Computed values

DFT-r2SCAN gives orthorhombic TiCrMn in Amm2 a cell volume per atom of 13.7 A^3/atom.
LAK gives trigonal SrBe2P2 in P-3m1 a magnetic moment of 0.00 Bohr magnetons per atom.
DFT-r2SCAN predicts that rhombohedral Cu3Cr3Te8 in R-3m has a maximum local moment m_max of 3.06 Bohr magnetons, a magnetic polarization J of 0.00 T, an absolute DOS spin polarization at E_F of 0.00 % and an E(lowest non-FM order) − E(FM) of -14 meV per magnetic atom.
spin-polarised G₀W₀@HSE06 (with r²SCAN+U's spin-orbit coupling added) gives cubic barium nickel tungstate (Ba2NiWO6) in Fm-3m a conduction-band-edge exchange splitting ΔE_ex (G₀W₀/HSE06 + SOC) of 0.00 eV, a SOC-corrected G₀W₀ bandgap (HSE06 starting point) of 4.94 eV and an energy of the lowest unoccupied d state above the CBM (G0W0 on HSE06, with SOC) of 0.00 eV.
r²SCAN+U predicts that alpha-manganese dioxide has a magnetic moment of 0.00 Bohr magnetons per atom.
DFT-r2SCAN gives orthorhombic SrAu2In2 in Pnma a ρ of 9.51 g/cc, a formation energy with respect to competing phases of -15 meV/atom, an E_coh of 3.32 eV per atom and a D(E_F) of 0.43 per eV per atom.
In experiments on NiNb3S6 (P6322), the density is 5.15 g/cm³ (X-ray). DFT-r2SCAN predicts that NiNb3S6 in P6322 has a ρ of 5.04 g/cc, a formation energy with respect to competing phases of -9 meV/atom, an E_coh of 5.36 eV per atom and a D(E_F) of 0.37 per eV per atom.
DFT-r2SCAN gives tetragonal CaNd2Ta2N6 in I4/mmm a cell volume per atom of 14.5 A^3/atom.
DFT-r2SCAN predicts that orthorhombic AlSiCN in Pmc2_1 has a bulk elastic modulus of 218 GPa.
DFT-r2SCAN gives hexagonal CoSn8 in P-62m a shear modulus G of 11 GPa and an E-modulus of 30 GPa.
DFT-r2SCAN predicts that monoclinic LaTi6O12 in C2/m has a ρ of 4.71 g/cc, a formation energy with respect to competing phases of 55 meV/atom, an E_coh of 6.79 eV per atom and a D(E_F) of 0.24 per eV per atom.
a calculation of effective masses (r²SCAN on HSE06's structure, without spin-orbit coupling) gives monoclinic BaSiP2 in C2/c a smallest principal value of the conduction-band effective mass tensor of 0.32 m₀, a m*_e along the heaviest axis of 0.90 m₀, a conduction-band density of states effective mass of 0.44 m₀, a splitting between the lowest and next conduction bands at the conduction band minimum of 0.72 eV, a minimum energy separation to the next conduction band for states near the CBM of 0.28 eV and a splitting between the spin-up and spin-down conduction band minima of 0.00 eV.
Experimentally, Co2MnSi (full-Heusler, Fm-3m) has a band gap of 0 eV (metallic, no gap). r²SCAN+DMFT at 600 K with a fixed double counting, paramagnetic gives Co2MnSi in P4/mmm (double counting: fixed, bands: r2scan, kelvin: 600) an energy gap from paramagnetic DMFT of 0.0 eV, a maximum persistent local magnetic moment along one axis in the paramagnetic state (DMFT) of 3.20 Bohr magnetons and a maximum instantaneous local moment along a single axis (DMFT) of 3.42 Bohr magnetons.
DFT-r2SCAN predicts that the (100) surface of SrCoN in P42/mmc has a work function φ of 2.44 eV.
DFT-HSE06 gives monoclinic Be2Sn2As3P in C2 a calculated smallest direct gap of 1.54 eV.
DFT-r2SCAN predicts that an orthorhombic Mg2Zn3Sn6(130) slab in Cmcm has a γ_surf of 0.35 J/m^2.
DFT-r2SCAN gives orthorhombic CaP2 in Pna2_1 a magnetic moment of 0.00 Bohr magnetons per atom.
r²SCAN+rVV10 gives Sc4GeN3 in P63/mmc a ρ of 4.62 g/cc, a formation energy with respect to competing phases of 31 meV/atom, an E_coh of 6.30 eV per atom and a D(E_F) of 0.14 per eV per atom.
DFT-r2SCAN gives an orthorhombic PrPd2Si(011) slab in Pnma a work function φ of 2.55 eV.
DFT-r2SCAN gives orthorhombic TaMnP in Pnma a maximum local moment m_max of 2.31 Bohr magnetons, a magnetic polarization J of 0.00 T, an absolute DOS spin polarization at E_F of 0.00 % and an E(lowest non-FM order) − E(FM) of -114 meV per magnetic atom.
DFT-r2SCAN gives tetragonal BaCaTe4 in P4/nbm a ρ of 5.38 g/cc, a formation energy with respect to competing phases of 34 meV/atom and an E_coh of 3.52 eV per atom.
In experiments on AgCrSe2 (R3m), the bulk modulus is 57.8 GPa (roughly, at room temperature, from ultrasonic speeds of sound). DFT-r2SCAN gives AgCrSe2 in R3m a bulk elastic modulus of 71 GPa.
DFT-r2SCAN predicts that Cs2TlF6 in Fm-3m (remark: the magnetic order is undecided) has a maximum local moment m_max of 0.15 Bohr magnetons, a magnetic polarization J of 0.06 T, an absolute DOS spin polarization at E_F of 100 % and an E(lowest non-FM order) − E(FM) of 2 meV per magnetic atom.
the RPA on formation and cohesion (on r²SCAN's orbitals) predicts that tetragonal Sr3AlO4F in I4/mcm has a cohesive energy in the random-phase approximation of 5.43 eV per atom and a formation energy E_f at the RPA level of -3.39 eV per atom.